Computed values

Calculations on ordered Ga0.75Al0.25P0.5As0.5 (space group Pmm2, #25) with GGA-PBE yield a V/N of 22.2 Å3/atom.
With MACE-MPA-0 (machine-learned potential), we obtain for SnSi3O8 (space group Cmmm) a V/N of 9.1 Å3/atom.
With rev-vdW-DF2, we obtain for layered hexagonal aluminum nitride ((10-10) biaxial strain, ε = -1.5%) a V/N of 9.8 Å3/atom. Experiment gives unstrained AlN (P63mc) a volume of 10.43 Å³/atom (diffraction).
Calculations on As6Ga7Sb (space group I-4m2, #119) ((001) biaxial strain, ε = +0.8%) with PET-OMat-S (machine-learned potential) yield a V/N of 24.9 Å3/atom.
With SevenNet-0 (machine-learned potential), we obtain for CoFeNiPt (space group Pmmm, #47) a V/N of 12.4 Å3/atom.
Calculations on ClF3Pb2 (space group R3m, #160) with GGA-PBE yield a V/N of 21.8 Å3/atom.
Calculations on Co6MoTa (space group P4/mmm, #123) with DFT-LDA (remark: doubtful) yield a V/N of 11.0 Å3/atom.
With EAM (force field), we obtain for Au2CoCu (space group C2/m, #12) (external pressure of 3 GPa) a V/N of 14.1 Å3/atom.
Calculations on FeNbO6Pb2 (space group P4/mmm, #123) with PET-OMat-S (machine-learned potential) yield a V/N of 13.3 Å3/atom.
Calculations on Ga2BAs3 (space group P3m1) with GGA-PBE yield a V/N of 20.4 Å3/atom.
With MACE-MPA-0 (machine-learned potential), we obtain for HfO6SnSr2 (space group C2/m, #12) a V/N of 13.8 Å3/atom.
Calculations on ordered In0.625Ga0.375 (space group Pmmm, #47) with GGA-PBE yield a V/N of 24.6 Å3/atom.
With GGA-PBEsol, we obtain for O6Si2Sn (space group C2, #5) ((001) biaxial strain, ε = -1.6%) a V/N of 13.7 Å3/atom.
Calculations on AgMnPbPt (space group P4/nmm, #129) with SevenNet-0 (machine-learned potential) yield a V/N of 18.9 Å3/atom.
With GGA-PBE, we obtain for GeNiPtSi (space group P4mm, #99) ((010) biaxial strain, ε = +3%) a V/N of 14.4 Å3/atom.
With PET-MAD-S 1.6 (machine-learned potential), we obtain for K5LiSe3 (space group P-62m) (at 3 GPa) a V/N of 29.3 Å3/atom.
Calculations on In2Ga2P3Sb (space group Cmm2) with GGA-PBEsol yield a V/N of 24.7 Å3/atom.
Calculations on HfNb2O8W (space group Cmm2, #35) with PET-OMat-S (machine-learned potential) yield a V/N of 12.6 Å3/atom.
Calculations on γ-Ge3N4 (space group Fd-3m) (-0.75% biaxial strain in the (001) plane) with PBE+D3(BJ) yield a V/N of 10.1 Å3/atom.
Calculations on ordered Na0.5Li0.5Cl (space group P4/mmm, #123) with GGA-PBEsol yield a V/N of 19.4 Å3/atom.
With GGA-PBE, we obtain for gamma-titanium monohydride (space group P42/mmc, #131) ((001) biaxial strain, ε = +1.5%) a V/N of 10.2 Å3/atom.
With SevenNet-l3i5 (machine-learned potential), we obtain for GeIn2MgO6 (space group R3, #146) a V/N of 11.5 Å3/atom.
With GGA-PBE, we obtain for sodium ferrite (NaFeO2) (space group C2/m, #12) ((001) biaxial strain, ε = -0.75%) a V/N of 10.7 Å3/atom. In experiments on unstrained NaFeO2 (Pna21), the volume is 13.60 Å³/atom (diffraction).
Calculations on Co2PdSi4Zr (space group Pm, #6) (external pressure of 8 GPa) with GGA-PBE yield a V/N of 13.4 Å3/atom.
With GGA-PBE, we obtain for B4CdFe4Pb (space group Cmmm, #65) (external pressure of 4 GPa) a V/N of 10.8 Å3/atom.
With PET-OMAD-S (machine-learned potential), we obtain for ordered Ba0.5Sr0.5PtAs (space group P-3m1, #164) (-1% axial strain in the [11-20] direction) a V/N of 24.3 Å3/atom.
With GGA-PBEsol, we obtain for Al3As2Sb (space group C2221, #20) a V/N of 24.9 Å3/atom.
With PET-OMat-S (machine-learned potential), we obtain for BKN2Na2 (space group I4/mmm, #139) a V/N of 15.7 Å3/atom.
Calculations on Pt2GaSb (space group Pmn21) with GGA-PBEsol yield a V/N of 17.7 Å3/atom.
With GGA-PBE, we obtain for BaAg4PSb (space group R3m) a V/N of 23.6 Å3/atom.
Calculations on HfSnO4 (space group Cmmm) with GGA-PBEsol yield a V/N of 12.4 Å3/atom.
Calculations on CuAu-I ordered In0.5Ga0.5As (space group P-4m2, #115) with SevenNet-0 (machine-learned potential) yield a V/N of 26.7 Å3/atom.